Computed values

As measured, SrNiO2 (Cmcm) has a volume of 14.34 Å³/atom (diffraction). When infinite-layer SrNiO₂ is calculated with optB88-vdW, the cell volume per atom is 13 Å³ per atom. We ran r²SCAN on BaSrZrTiO₆ (F4̄3m, No. 216) and found that its cell volume per atom is 13 Å³ per atom. When SnGeSSe₃ (P3m1, No. 156) (+1.6% equibiaxial strain in (0001)) is calculated with r²SCAN+D3(BJ), the cell volume per atom is 24 Å³ per atom. When BaSb₃ (P2₁/c, No. 14) (-2.4% equibiaxial strain in (001)) is calculated with r²SCAN, the cell volume per atom is 36 Å³ per atom. When Hf₄MgC₂As (P6̄m2, No. 187) (under uniaxial strain of -0.8% in the [0001] direction) is calculated with r²SCAN, the cell volume per atom is 17 Å³ per atom. When MoRh₆Sn (P4/mmm, No. 123) (+2% equibiaxial strain in (001)) is calculated with SevenNet-0 (machine-learned potential), the cell volume per atom is 15 Å³ per atom. We ran PET-OMat-S (machine-learned potential) on MgBeZn₄S₆ (Cm, No. 8) (under uniaxial strain of -2% in the [100] direction) and found that its cell volume per atom is 19 Å³ per atom. We ran EAM (force field) on Mg₂ZrAg (I4/mmm, No. 139) and found that its cell volume per atom is 20 Å³ per atom. When Ir2CoCuAl2 (P4mm) is calculated with GGA-PBEsol, the cell volume per atom is 13 Å³ per atom. Experiment gives unstrained Cr3C2 (Pnma) a volume of 8.98 Å³/atom (diffraction). When Cr3C2 (Cmcm) (+1% biaxial strain in the (001) plane) is calculated with PET-MAD-S 1.6 (machine-learned potential), the cell volume per atom is 9 Å³ per atom. We ran GGA-PBEsol on Co5Al6 (Immm) and found that its cell volume per atom is 12 Å³ per atom. We ran PET-OMAD-S (machine-learned potential) on BaCaCd2Bi4 (Imma) and found that its cell volume per atom is 30 Å³ per atom.